First-principles data

Compound  Symmetry  Case  Theory  Computed smallest direct gap [eV]  measured
Te2V2O9  Fdd2  -  HSE06 hybrid DFT  3.362  band gap 2.0 eV (single crystal, absorption edge)
MgZnIn4O8  F-43m  at 3 GPa  HSE06@PBE  3.092  -
gallium(III) nitride  -  biaxially strained by +1.5% in the (0001) plane  PBE0@PBE  3.374  unstrained GaN (hexagonal, P63mc): band gap 3.4 eV
AgAu2N  P4/mmm  +0.5% biaxial strain in the (001) plane  HSE06+D3(BJ)  1.169  -
germanium(II) sulfide  -  2D sheet, in the GeSe lattice  HSE06@PBE  2.137  -
gallium(II) telluride  -  2D sheet, biaxial in-plane strain ε = +1.5%  PBE+D3(BJ)  1.595  -
HfSnS2Se2  P3m1  2 GPa  PBE+D3(BJ)  1.270  -
LaLi2InO4  C2/m  10 GPa  GGA-PBE  3.084  -
Mo4SSe7  P3m1  -  HSE06@PBE  1.607  -
ZrTiS4  P-4m2  -  HSE06 hybrid DFT  1.124  -
GeSi2N4  P21/m  +1.5% biaxial strain in the (001) plane  GGA-PBEsol  3.670  -
Sn2LaNbO6  C2/m  -  HSE06@PBE  3.093  -
NaLaHfTiO6  F-43m  -  GGA-PBEsol  2.390  -
vacancy-ordered double perovskite cesium hexaiodotellurate  -  -1% [111] uniaxial strain  TASK  2.126  -
Cd3HgO4  C2/m  -  HSE06 hybrid DFT  1.384  -
sellaite (magnesium difluoride)  -  -  HSE06 hybrid DFT  9.343  band gap 12.0 eV
zinc-blende cuprous bromide  -  biaxially strained by +2% in the (001) plane  LDA+SOC  0.295  unstrained CuBr (F-43m): band gap 3.07 eV (1.6 K)
HfZrO4  R-3m  at 8 GPa  PBE0@PBE  6.459  -
titanium orthosilicate  F-43m  1.5 GPa  GGA-PBE  4.211  -
BaSrTi2O6  P4/mmm  -2.4% uniaxial strain along [100]  HSE06 hybrid DFT  3.229  BaSrTi2O6 (alloy, Pm-3m): smallest direct gap 3.96 eV (film, optical transmittance)
NaReO4  I41/a  -  PBEsol0  5.928  -
tetragonal BaTiO3  P4mm  -  HSE06 hybrid DFT  3.715  smallest direct gap 3.05 eV (tetragonal, single crystal, 298 K, from k^2 extrapolation, optical absorption edge)
SnGe3Se4  Pm  [010], [001] shear strain component = +2.25%  HSE06@PBE  1.311  -
Ca3GeS  Pm-3m  -  r2SCAN meta-GGA  0.353  -